DFT results

Task: estimate the SevenNet-0 (machine-learned potential) result for Mg2Zn3O5 (R3m, #160).
Answer: lowest optical phonon frequency at Γ (imaginary shown as negative) 60.32 1/cm

Q: What does GGA-PBEsol give for B2 potassium iodide ((110) in-plane biaxial strain of +2.4%)?
A: The lowest optical phonon frequency at Γ (imaginary shown as negative) is 56.97 1/cm, the mean clamped-ion dielectric constant is 3.342 and the directionally averaged long-wavelength refractive index is 1.828.
In the lab, unstrained KI (B1, Fm-3m) shows a refractive index of 1.6666 (at 589 nm). In the lab, unstrained KI (Fm-3m) shows an electronic permittivity of 2.62.

Q: What does GFN1-xTB (tight binding) give for InGaN2 (P3m1, #156) (under biaxial strain of +2% in the (0001) plane, other dimensions fixed)?
A: The lowest optical phonon frequency at Γ (imaginary shown as negative) is 79.78 1/cm.

Q: What does MACE-MPA-0 (machine-learned potential) give for Ba2BiSbO6 (R-3) (+1.6% biaxial strain in the (10-10) plane, other dimensions held)?
A: The lowest optical phonon frequency at Γ (imaginary shown as negative) is 15.85 1/cm.

Q: What does DFT-LDA give for PbHgI4 (R-3m)?
A: The lowest optical phonon frequency at Γ (imaginary shown as negative) is 15.16 1/cm.

Q: What does PBEsol+D3 give for CaSe2 (I4/mmm, #139) ([001] axis strained uniaxially by +2%)?
A: The lowest optical phonon frequency at Γ (imaginary shown as negative) is 11.77 1/cm.

Q: What does MACE-MPA-0 (machine-learned potential) give for cadmium zirconate (CdZrO3) (R3c, #161)?
A: The lowest optical phonon frequency at Γ (imaginary shown as negative) is 82.50 1/cm.

Q: What does MACE-MPA-0+D3(BJ) (machine-learned potential) give for CaTaSbO6 (F-43m, #216)?
A: The lowest optical phonon frequency at Γ (imaginary shown as negative) is -180.5 1/cm.